First-principles data

Formula	Space group	System	Theory	Remark	Result	observed
Sn$_2$Ge	Pnna	temperature: 300	Boltzmann equation in PET-MAD, on a structure that the potential relaxed and DFT didn't	-	κ$_C$/(κ$_P$ + κ$_C$) at room temperature (phonon BTE, ML potential) 1.52 %; relative weight of the four-phonon channel in the scattering of phonons that carry heat, from MLIP-based Boltzmann transport at room temperature 10.7 %; phonon mean free path at 50% cumulative lattice thermal conductivity at room temperature (BTE, machine-learning potential) 385.9 nm; lattice thermal conductivity along the a axis at room temperature from the Boltzmann transport equation with a machine learning interatomic potential 8.45 W/m-K; MLIP-BTE κ$_l$ ∥ b at room temperature 11.66 W/m-K; lattice thermal conductivity κ$_L$ in the c direction at room temperature from the phonon BTE with a machine learning interatomic potential 11.09 W/m-K	-
K2S2O6	P321	-	r²SCAN	-	bulk modulus B 15 GPa	-
Pd$_4$Ag$_3$H$_3$	R$\bar{3}$m	-	r2SCAN+rVV10	-	bulk modulus B 144 GPa	-
MgRhIn	I4mm	-	r²SCAN	-	calculated electronic band gap 0.00 eV	-
ordered Na$_{0.2}$Li$_{0.8}$F	Immm	-	r²SCAN	-	magnetization M 0.00 μB per atom	-
Hf$_3$C$_2$N	I4/mmm	-	r²SCAN	-	ρ$_{calc}$ 13.02 g/cc; energy relative to competing phases 16 meV per atom; E$_{coh}$ 7.93 eV/atom; density of states at the Fermi level 0.18 per eV per atom	-
Ca$_2$La$_2$Ag$_2$Se$_3$S$_3$	Pmn2$_1$	-	r²SCAN	-	magnetization M 0.00 μB per atom	-
La$_3$Ga$_3$Al$_2$SnO$_{14}$	P321	-	r²SCAN	-	lattice thermal conductivity along the a axis at room temperature from the Boltzmann transport equation with r2SCAN 1.10 W/m-K; lattice thermal conductivity along the b axis at room temperature (BTE, r2SCAN) 1.10 W/m-K; lattice contribution to the c-axis thermal conductivity at room temperature from Boltzmann transport theory at the r2SCAN level 1.79 W/m-K; mean free path above which phonons carry half of the heat at room temperature (Boltzmann transport, r²SCAN) 1.5 nm; mean κ$_{lat}$ at room temperature with no phonon–isotope scattering (r2SCAN phonon BTE) 1.34 W/m-K; four-phonon contribution to the total scattering rate of heat-carrying phonons at room temperature (BTE, r2SCAN) 21.0 %	-
Sr$_2$Fe$_2$O$_5$	Pbam	-	HSE06	-	calculated minimum direct band gap 3.81 eV	Sr2Fe2O5 (Ima2): band gap = 2.0 eV (film, optical transmission edge)
CuHgCd$_2$AlTe$_5$	P1	-	r2SCAN+rVV10	-	volume 31.3 A^3/atom	-
CsAgCuNbTe4	Ama2	temperature: 300	HSE06	-	lattice thermal conductivity along the most conductive direction at room temperature from the Boltzmann transport equation with HSE06 0.40 W/m-K; isotropic average of κ$_l$ at room temperature in the absence of isotopic disorder (HSE06 Boltzmann transport calculation) 0.26 W/m-K; 4-phonon scattering normalised by total scattering for heat-transporting modes at room temperature (phonon Boltzmann equation, HSE06 hybrid DFT) 25.4 %; Λ$_{50}$ at room temperature (phonon BTE, HSE06) 5.9 nm; a-axis lattice thermal conductivity at room temperature (BTE, HSE06) 0.24 W/m-K; b-axis lattice thermal conductivity at room temperature (HSE06, phonon BTE) 0.13 W/m-K	-
GeAs$_4$	R$\bar{3}$m	-	rev-vdW-DF2	-	magnetization M 0.00 μB per atom	-
Pb$_2$GeS$_4$	P2$_1$	-	r2SCAN+rVV10	-	calculated minimum direct band gap 2.18 eV	Pb2GeS4 (α, monoclinic, P21/c): band gap = 2.29 eV
Sr$_2$LaAl$_2$NbO$_9$	P$\bar{3}$m1	-	Meep, on r2SCAN with the gap of HSE06	-	wire-grid polarizer extinction ratio at 193 nm 47.6 dB; WGP transmittance at 193 nm 28 %	-
ruthenium diarsenide	Cmce	-	rev-vdW-DF2	-	ρ$_{calc}$ 8.31 g/cc; density of states at the Fermi level 0.223 per eV per atom	RuAs2 (loellingite, Pnnm): density = 8.364 g/cm³ (298 K)
PoTe	P3221	(10-11) surface	r2SCAN+rVV10	-	γ$_{surf}$ 0.37 J/m^2	-
PbTiO3	Cmc21	-	HSE06	-	calculated electronic band gap 4.25 eV	-
YMg$_7$Zr$_2$	P$\bar{6}$m2	-	r²SCAN	-	highest Γ-point phonon frequency without LO–TO splitting 267 cm-1; frequency of the lowest-lying optical mode 30 cm-1; Y vibrational wavenumber (in phase with its own images) 68 cm-1	-
AgCu$_2$Sc$_3$Se$_6$	P31m	temperature: 900, bands: hse06, carriers: holes, doping: 19	perturbation theory (r2SCAN)	-	AMSET input high-frequency relative permittivity 9.9	-
WMo$_2$Se$_2$S$_4$	P3m1	-	HSE06+D3	-	magnetization M 0.00 μB per atom	-
Ho$_3$OsO$_7$	C222$_1$	-	r²SCAN	4f moments left out	site magnetic moment (max.) 1.34 μ_B; saturation magnetization 0.00 T; energy of the lowest non-ferromagnetic order relative to the ferromagnetic state -41 meV per magnetic atom	-
cadmium telluride	P6$_4$22	-	AMSET without the carriers' screening of phonons (r2SCAN's bands fitted to HSE06's, with spin-orbit coupling)	-	AMSET hole drift mobility at T = 600 K 24 cm²/(V s); p-type PF_max (AMSET, 600 K) 10.1 μW/(cm K²); S (AMSET, p = 10¹⁹ cm⁻³, T = 600 K) 362 μV K⁻¹; ZT_max (p-type, T = 600 K, κ$_{ph}$ assumed) 0.47; second-best-axis μ$_p$ at 600 K computed with AMSET 15 cm²/(V s); 1/τ$_{POP}$ (holes, pure crystal, 600 K) 172.6 per ps	-
MoO3	P-62m	-	r2SCAN+rVV10	-	E$_f$ -2.05 eV/atom	MoO3 (Pnma): formation enthalpy = -1.931 eV/atom (298 K, Kubaschewski thermochemical tables)
ordered Hg$_{0.25}$Zn$_{0.75}$	Pm$\bar{3}$m	-	r²SCAN	-	ρ$_{calc}$ 9.96 g/cc; energy relative to competing phases 136 meV per atom; E$_{coh}$ 1.07 eV/atom; density of states at the Fermi level 0.29 per eV per atom	-